Simulation summary

rocksalt YN (001) surface, 9.7-Å-thick slab; HSE06@PBE; theoretical band gap: 1.36 eV; vs observed: bulk YN (Fm-3m): band gap 1.5 eV
intermetallic Sc$_2$ZnPb (110) surface [P4/mmm, No. 123], 4.9-Å-thick slab; PBEsol; theoretical band gap: 0.00 eV
cesium cadmium arsenide (CsCd$_4$As$_3$) [R-3m, No. 166], (11-20) surface plane, 9.0-Å-thick slab; PBEsol; theoretical band gap: 0.20 eV
ordered SnSe$_{0.5}$S$_{1.5}$ [P-3m1, No. 164], ultrathin sheet, 1 monolayer; PBE0@PBE; theoretical band gap: 2.67 eV
tantalum selenide (TaSe$_2$) [P6$_3$/mmc, No. 194]; optB86b-vdW; theoretical band gap: 0.00 eV; vs observed: band gap 0 eV (a metal, no gap)
La$_2$TaSbO$_8$ [Cm, No. 8]; PBE; theoretical band gap: 3.18 eV
ilmenite NaSbO3 [R-3], (10-11) surface, 13.5 Å film; PBE0@PBE; theoretical band gap: 4.22 eV; vs observed: bulk NaSbO3 (ilmenite, R-3): band gap 3.6 eV
AlN [P-6m2], sheet, 4 layers; HSE06@PBE; theoretical band gap: 3.45 eV; vs observed: bulk AlN (2H, P63mc): band gap 6.2 eV (300 K)
rock-salt ScP [Fm-3m], (001) surface, 15.9 Å film; BLYP; theoretical band gap: 0.00 eV; vs observed: bulk ScP (Fm-3m): band gap 1.1 eV (p to d gap)
NbCoSn [F-43m]; PW91; theoretical band gap: 1.03 eV
ordered Mg$_{0.5}$Cd$_{0.5}$S$_{0.5}$Se$_{0.5}$ [P3m1, No. 156]; PBE; theoretical band gap: 1.37 eV
Si$_6$As$_5$P, ultrathin sheet; HSE06; theoretical band gap: 2.21 eV